Ti<sub>2</sub>MoNi [No. 123]
functional: PBEsol
DOS within ~0.2 eV of E<sub>F</sub>: 0.915 states/eV per atom
mean carrier speed at the Fermi energy: 2.944 10⁵ m/s
Hill shear modulus: 49.34 GPa
modulus of elasticity (Hill average): 135.3 GPa
elastic stiffness c11: 252.0 GPa
elastic stiffness c12: 169.0 GPa

ZrHf<sub>3</sub>C<sub>4</sub> [No. 65]
functional: HSE06
volume per atom: 12.6 Å³/atom

zinc tin trioxide [No. 38], constrained to the ZnGeO<sub>3</sub> lattice
functional: PBE0+SOC
calculated energy band gap: 2.97 eV
measured: unstrained ZnSnO3 (R-3): band gap 3.7 eV (powder, optical absorption)

TiSiC<sub>2</sub> [No. 160], +1% uniaxial deformation along [0001], cell otherwise fixed
functional: HSE06
calculated E<sub>g</sub>^dir: 2.163 eV

LaCo<sub>2</sub>SnSi [No. 107]
functional: HSE06
min. optical phonon freq. at Γ (imag. as negative): 132.0 cm⁻¹

YCuSe2 [R-3m]
functional: PBEsol+U
remark: without LO-TO splitting
ω<sub>max</sub>(Γ): 318 cm⁻¹

W<sub>3</sub>MoSe<sub>8</sub> [No. 187], +2.4% (0001) biaxial strain
functional: HSE06
calculated E<sub>g</sub>^dir: 1.352 eV

Ti2ZrC [C2/m]
functional: rev-vdW-DF2
DOS within ~0.2 eV of E<sub>F</sub>: 0.881 states/eV per atom

Co<sub>2</sub>NiAl [No. 123]
functional: HSE06
remark: without LO-TO splitting
ω<sub>max</sub>(Γ): 337 cm⁻¹

SrZnAs [No. 12], constrained to the SrZnP lattice
functional: HSE06
min. optical phonon freq. at Γ (imag. as negative): 97.23 cm⁻¹

PtSeTe [No. 12]
functional: rVV10
DOS within ~0.2 eV of E<sub>F</sub>: 0.393 states/eV per atom

Ru2ZnAl3 [Cmmm]
functional: PBEsol
DOS within ~0.2 eV of E<sub>F</sub>: 0.352 states/eV per atom